DFT results

Crystal  Symmetry  Case  Functional  Remark  Result  expt.
Zr2SSe3  -  sheet  LDA  -  ionization potential (IP) 6.6 eV  -
AlAs2Li3Mo2O14  P-1, #2  uniaxial [001] strain of +2.4%  AM05  -  calculated band gap 2.7 eV  -
B2N3Sb  Cmcm, #63  at 4 gigapascals  HSE06@PBE  -  calculated band gap 0.9 eV  -
cubic RuTe2  -  -  PET-OMat-S (machine-learned potential)  -  isotropic aggregate VP 4.920 km/s; vt (polycrystal) 2.927 km/s; Debye temperature from elastic constants 342.2 K  -
GaInO4Zn  R3m, #160  (0001)-plane biaxial strain: +1.2%  GGA-PBEsol  doubtful  static dielectric constant 12  -
O6Pb2SnTi  Pmm2, #25  at 6 gigapascals  HSEsol  -  calculated band gap 3.6 eV  -
C3GeSn4  P-4m2, #115  -  GGA-PBE  -  calculated band gap 0.0 eV  -
AsIn2Sb  P-4m2, #115  at 3 gigapascals  GGA-PBE  -  volume per atom 31 Å3/atom  -
rock-salt BrTl  -  uniaxial [001] strain of +1.2%  GGA-PBEsol  -  volume per atom 36 Å3/atom  unstrained BrTl (Pm-3m): volume = 31.52 Å³/atom (diffraction)
Ga4InN4Sb  R3m, #160  -  GGA-PBEsol  -  density 6.318 g/cc; mean nearest-neighbour distance 2.043 Å; unit-cell parameter a 3.239 Å; c-axis lattice parameter 49.60 Å; average N-site bond length (4 nearest neighbors) 2.002 Å  -
Cl6LuSc  R3, #146  -  PET-OMat-S+D3(BJ) (machine-learned potential)  -  bulk elastic modulus 15 GPa  -
B82 InNi2  -  -  GGA-PBEsol  -  volume per atom 13 Å3/atom  volume = 13.56 Å³/atom (diffraction)
W3SeO12  Pmm2  -  PET-MAD-S 1.6 (machine-learned potential)  -  volume per atom 14 Å3/atom  -
CdTe  P63/mmc  on the lattice of MnTe  HSE  -  calculated band gap 0.0 eV  unstrained CdTe (zincblende, F-43m): band gap = 1.4 eV
Pd6Ge2Si  P-62m  -  PET-MAD-S 1.6 (machine-learned potential)  -  volume per atom 15 Å3/atom  -
CuIn2  P-3m1, #164  at 2 gigapascals  PBE+D3(BJ)  -  DOS within ~0.2 eV of EF 0.323 states/eV per atom; Fermi-surface average of vF 11.15 10⁵ m/s  -
In5P2As3  Imm2  -  r²SCAN  -  maximum first-shell In–neighbour separation r_max 2.644 Å  -
As2CaGa2  P2_1/c, #14  -  GGA-PBEsol  -  density 4.951 g/cc; mean nearest-neighbour distance 2.576 Å; unit-cell parameter a 7.043 Å; lattice parameter b 9.582 Å; c-axis lattice parameter 7.305 Å; β (conventional cell) 116.3 degrees  As2CaGa2 (trigonal): density = 4.793 g/cm³ (200 K, calculated from X-ray cell)
O2SnZn  P4mm, #99  at 2 gigapascals  SevenNet-0+D3(BJ) (machine-learned potential)  -  volume per atom 14 Å3/atom  -
CCrHfN  R3m, #160  -  vdW-DF-cx  doubtful: it includes the strain energy of another functional's geometry  ΔEf -1.0 eV atom⁻¹  -
CaHfO6SrTa  I-4, #82  -  GGA-PBEsol  -  volume per atom 13 Å3/atom  -
W  -  -  r²SCAN  -  DOS(EF) 0.373 states/eV per atom; Fermi-surface average of vF 8.657 10⁵ m/s  -
MoS2Te2W  P3m1, #156  uniaxial [1-100] strain of +1.6%  rev-vdW-DF2  -  total energy per atom referenced to zero strain 2.614 meV/atom; tension-positive uniaxial stress 2.506 GPa  -
BIn5N6  P31m, #157  -  GFN1-xTB (tight binding)  -  volume per atom 15 Å3/atom  -